Simulation summary

ordered InP0.6As0.4 [I-4m2, #119] (uniaxial strain ε = +1% along [100]) was studied in GFN1-xTB (tight binding), where its volume equals 27.2 Å³/atom. ordered Ge0.6Si0.4 [R3m, #160] was studied in DFT-PBE, where its volume equals 22.8 Å³/atom. Within DFT-PBEsol, Mo2Ba3O7 [I4/mmm, #139] ((110) in-plane biaxial strain of -1%) is found to have a volume of 14.1 Å³/atom. WTaCO [P3m1, #156] was studied in DFT-PBEsol, where its volume equals 12.5 Å³/atom. PbGeSi14 [P-42m, #111] was studied in GFN1-xTB (tight binding), where its volume equals 23.1 Å³/atom. In2Ag2GeS6 [Cc, #9] was studied in DFT-PBEsol, where its volume equals 22.6 Å³/atom. rock-salt magnesium selenide was studied in DFT-PBEsol, where its volume equals 20.2 Å³/atom. Within revPBE, tetragonal zirconia is found to have a volume of 11.8 Å³/atom. In experiments on ZrO2 (P42/nmc), the volume is 11.13 Å³/atom (diffraction). Within DFT (LDA), galena (lead sulfide) [Fm-3m, #225] (at 6 GPa) is found to have a volume of 22.6 Å³/atom. In experiments on PbS (Fm-3m) at ambient pressure, the volume is 25.91 Å³/atom (150 K, diffraction). Within GFN1-xTB (tight binding), AlGa6P7 [R3m, #160] (uniaxial strain ε = +3% along [11-20]) is found to have a volume of 22.7 Å³/atom. Within vdW-DF-C09, Bi2NiAu [P-3m1, #164] is found to have a volume of 22.4 Å³/atom. ordered NiGe0.25Si0.75 [Cmc21, #36] was studied in DFT-PBEsol, where its volume equals 12.2 Å³/atom. Within PET-OMAD-S (machine-learned potential), Pt2PbS2Te [P-4m2, #115] ((100) in-plane biaxial strain of +1.6%) is found to have a volume of 24.4 Å³/atom. Within DFT-PBE, HgZnCd3SeTe4 [C222, #21] is found to have a volume of 33.6 Å³/atom. Within DFT-r2SCAN, Zr2Ti2Hf3Si5 [C2] (at 1.5 GPa) is found to have a volume of 17.4 Å³/atom. Within rigid-ion Morse (force field), Ti4CaSrBa2O12 [I4/mmm, #139] ((110) in-plane biaxial strain of +2%) is found to have a volume of 12.5 Å³/atom. Within PET-MAD-S 1.6 (machine-learned potential), NbTaSe3 [P21/m, #11] (at 4 GPa) is found to have a volume of 19.7 Å³/atom. Within DFT (LDA), FeCo [Pm-3m, #221] (uniaxial strain ε = -2% along [111]) is found to have a volume of 10.5 Å³/atom. In experiments on unstrained FeCo (Pm-3m), the volume is 11.66 Å³/atom (diffraction). Within DFT-PBE, SnAl2O5 [P-1, #2] ((001) in-plane biaxial strain of +1.6%) is found to have a volume of 11.2 Å³/atom. Within DFT-r2SCAN, Ca2Si [Fm-3m] is found to have a volume of 30.7 Å³/atom. Within PBE+U, CrBa2AsO6 [Fm-3m, #225] is found to have a volume of 12.6 Å³/atom. Within DFT-r2SCAN, B2 YMg [Pm-3m, #221] is found to have a volume of 27.8 Å³/atom. When it is measured, the volume is 27.65 Å³/atom (diffraction). Within DFT-PBEsol, calcite-type vanadium borate is found to have a volume of 8.8 Å³/atom. Experimentally, it has a volume of 8.64 Å³/atom (diffraction). RbOH [P21/m] was studied in DFT-PBEsol, where its volume equals 16.4 Å³/atom.